PBE+D3 predicts that a nanosheet of Al6Te2SSe3 (remark: doubtful) has an E_vac − E_VBM of 5.35 eV.

DFT-LDA predicts that the (10-10) face of wurtzite gallium monophosphide (10.1 Å thick film) has an E_vac − E_VBM of 5.43 eV. Measurements on GaP (F-43m) find an ionisation energy of 6 eV (approximate).

GGA-PBEsol predicts that the (110) face of TlAs (F-43m) (6.7 Å thick film) has an E_vac − E_VBM of 4.66 eV.

r²SCAN gives the (11-20) face of Si2CGe (P3m1) (6.8 Å thick film) an E_vac − E_VBM of 4.62 eV.

RPBE predicts that the (001) face of NaCl-type stannous selenide (6.0 Å thick film) has an E_vac − E_VBM of 4.30 eV. In experiments on SnSe (orthorhombic (GeS-type, Pnma)), the ionisation energy is 4.92 eV ((100) face, XPS secondary cut-off).

HSE06@PBE predicts that the (001) face of wulfenite (lead molybdenum oxide) (9.0 Å thick film) has an E_vac − E_VBM of 7.64 eV.

GGA-PBE gives the (110) face of CsCl-type caesium iodide (16.5 Å thick film) an E_vac − E_VBM of 4.94 eV. Experiment gives CsI (Pm-3m) an ionisation energy of 6.4 eV (photoemission threshold).

revPBE+D3(BJ) predicts that the (110) face of rock-salt strontium monosulfide (Fm-3m) (16.9 Å thick film) has an E_vac − E_VBM of 3.96 eV.

HSE06@PBE gives the (11-20) face of Mg2AsI (R3m) (11.0 Å thick film) an E_vac − E_VBM of 5.39 eV.

GGA-PBEsol predicts that the (11-20) surface of CuPt-ordered InAlP2 (R3m) (6.0 Å film) has an E_vac − E_VBM of 5.49 eV.

r2SCAN+D3(BJ) predicts that a sheet of BiSbSeTe2 (P21/m) (1 layer) has an E_vac − E_VBM of 5.30 eV.

RPBE predicts that the (110) face of CaAl2C2 (P2/m) (5.0 Å thick film) has an E_vac − E_VBM of 2.78 eV.